{"compound": "RuBiO3", "space_group": "R-3", "method": "PBE+D3(BJ)", "lowest zone-center optical phonon frequency (negative if imaginary) [cm-1]": -100.6}
{"compound": "ordered MnPS1.5Se1.5", "space_group": "R3", "experiment": "MnPS1.5Se1.5 (alloy, layered rhombohedral, MnPSe3 type, R-3): ordered moment = 4.37 μB (for Mn, 15 K, neutron magnetic PDF)", "method": "rev-vdW-DF2", "maximum site-projected spin moment [Bohr magnetons]": 4.142}
{"compound": "YScTe2", "space_group": "R-3m", "method": "SevenNet-0 (machine-learned potential)", "formation energy from the elements [eV atom⁻¹]": -1.3}
{"compound": "ErNi9Ge4", "space_group": "I4/mcm", "method": "PBE", "unit-cell parameter a [Å]": 7.901, "c [Å]": 11.73}
{"compound": "W3Ge2Si4", "space_group": "Cm", "system": "+1.5% biaxial strain in the (001) plane", "method": "PBE", "electronic density of states near the Fermi level (within about 0.2 eV) [states/eV per atom]": 0.179, "strain energy per atom [meV/atom]": 8.845, "direction-averaged in-plane stress σip (positive for tension) [GPa]": 6.467}
{"compound": "B2NP", "space_group": "R3m", "method": "GW (G0W0 from PBE)", "calculated minimum vertical band gap [eV]": 2.386}
{"compound": "AlBN2", "space_group": "P3m1", "system": "-1.5% biaxial strain in the (0001) plane", "method": "PBE", "mean atomic volume [A^3/atom]": 8}
{"compound": "ordered Si0.5Ge0.5", "space_group": "Pmma", "system": "+3% biaxial strain in the (010) plane", "method": "r2SCAN", "remark": "doubtful: the gap is so narrow that the bands may be crossed or inverted", "calculated minimum vertical band gap [eV]": 0.542}
{"compound": "Ga3P2As", "space_group": "Imm2", "method": "r2SCAN+D3(BJ)", "remark": "doubtful", "electron band mass [m_e]": 0.31}
{"compound": "Ga2CS", "space_group": "P3m1", "method": "PBEsol", "harmonic average of the effective mass of holes over crystal directions [m_e]": 0.343, "Voigt–Reuss–Hill shear modulus [GPa]": 56.30, "Hill-averaged Young's modulus [GPa]": 139.8, "elastic stiffness constant C11 [GPa]": 218.9, "elastic stiffness constant C12 [GPa]": 63.17, "elastic stiffness constant C13 [GPa]": 29.38}
{"compound": "Hf3SiO8", "space_group": "Immm", "system": "+1.6% uniaxial strain along [010]", "method": "PBEsol", "calculated minimum vertical band gap [eV]": 2.776}
{"compound": "In5GaAs6", "space_group": "P31m", "method": "PBEsol", "bulk modulus K [GPa]": 57}
{"compound": "MnCoPtNi", "space_group": "Pmmm", "method": "PBEsol", "maximum site-projected spin moment [Bohr magnetons]": 2.866}
{"compound": "ordered InGa0.5Al0.5O3", "space_group": "P-6m2", "system": "at 9 GPa", "method": "PBE", "remark": "without LO-TO splitting", "top zone-centre optical mode [cm-1]": 748}
{"compound": "W2MoS6", "system": "atomically thin sheet", "method": "PBEsol", "ionisation energy [eV]": 5.8}
{"compound": "ordered In0.1Ga0.1Al0.8P", "space_group": "Cm", "method": "PET-MAD-S 1.6 (machine-learned potential)", "Debye temperature from elastic wave velocities [K]": 482.1}